Computed values

compound  symmetry  system  theory  remark  calculated least direct gap [eV]  experiment
trigonal Mg3Sb2  -  -  rev-vdW-DF2  -  1.10  -
cubic perovskite CaTiO3  -  -  SCAN  -  2.83  CaTiO3 (orthorhombic perovskite, Pnma): smallest direct gap 3.5 eV (Gamma-Gamma, approximate)
potassium oxide K2O2  Cmce  -  HSE  -  4.07  -
argyrodite-type Ag7AsS6  -  -  HSEsol  -  1.50  -
Cs2AgBiBr6  Fm-3m  on the r2SCAN+rVV10 structure  G₀W₀@r2SCAN  -  3.87  Cs2AgBiBr6 (Fm-3m): smallest direct gap 2.5 eV (film, optical absorption)
In2 Li2 S6 Si1  Cc  -  HSE  -  3.32  band gap 3.61 eV (powder)
brannerite-type MgV2O6  C2/m  -  HSEsol  it relaxed far from the starting structure  4.47  -
manganese tantalum oxide Mn3Ta2O8  I4_1/a  on the r2SCAN+U structure  TASK  -  3.11  -
Bi1 O8 Se2 V1  P2_1/c  on the r2SCAN structure  B3LYP  it relaxed far from the starting structure  4.00  -
orthorhombic Ag2CrO4  -  -  HSEsol  -  2.75  -
wolframite-type MgMoO4  P2/c  -  r2SCANh  -  3.82  MgMoO4 (C2/m): band gap 4.97 eV (single crystal, optical absorption edge)
K2Te  Fm-3m  on the r2SCAN+rVV10 structure  evGW0  -  4.32  -
NiNb2O6  Pbcn  -  r2SCANh  -  3.91  band gap 2.2 eV (columbite-type orthorhombic)
spinel ZnCo2O4  -  on the r2SCAN+U structure  DD-r2SCANH with spin-orbit coupling  -  3.87  ZnCo2O4 (Fd-3m): optical gap 2.26 eV (film, optical transmission)
orthorhombic CaZrO3  Pnma  -  DFT-LDA  -  4.05  -
marcasite-type RuAs2  Pnnm  on the r2SCAN structure  DD-r2SCANH with spin-orbit coupling  -  1.22  -
chalcopyrite ZnSnP2  I-42d  -  r2SCAN0  -  2.65  band gap 1.66 eV
defect chalcopyrite ZnGa2S4  I-4  -  r2SCAN0  -  4.60  -
NaV2O4  C2/c  -  B3LYP  -  1.70  -
chrysoberyl (BeAl2O4)  -  on the r2SCAN structure  G₀W₀@HSE06  -  10.34  band gap 9.0 eV (single crystal, 300 K, estimate from VUV reflection and luminescence excitation spectra)
beta-Nb3Br8  -  -  B3LYP  it relaxed far from the starting structure  1.64  optical gap 0.37 eV (layer-dimerized low-temperature phase, single crystal, FTIR transmission spectroscopy)
tetragonal TlInTe2  I4/mcm  on the r2SCAN+rVV10 structure  evGW0  -  1.47  -
K2AgIn3Se6  C2/c  on the r2SCAN+rVV10 structure  r2SCANh  -  2.17  -
antiferroelectric orthorhombic NaNbO3  Pbcm  on the r2SCAN structure  PBE0  -  4.62  smallest direct gap 4.45 eV (295 K, spectroscopic ellipsometry)
La-Pd-Bi compound LaPdBi  F-43m  -  DFT-LDA  -  0.56  -
Bi4 Ge1 Te7  P-3m1  -  B3LYP  it relaxed far from the starting structure  1.78  band gap 0.21 eV (powder, temperature dependence of resistivity in the intrinsic region)
Ba2 O15 P5 Rb1  Pc  on the r2SCAN structure  PBE0  -  7.94  -
stolzite (PbWO4)  -  on the r2SCAN structure  HSE  -  4.55  band gap 3.9 eV (scheelite)
RuO2  Pa-3  -  PBE0  -  2.22  -
In2 Li2 Se6 Si1  Cc  on the r2SCAN+rVV10 structure  mTASK  -  3.18  band gap 2.54 eV (powder)
wolframite-type MgWO4  P2/c  on the r2SCAN structure  G₀W₀@r2SCAN, plus r2SCAN's shift by spin-orbit coupling  -  5.42  band gap 4.06 eV (wolframite, monoclinic)
Cd1 Cs2 Ge3 S8  P2_12_12_1  -  r2SCAN+D3  -  2.74  band gap 3.38 eV (orthorhombic)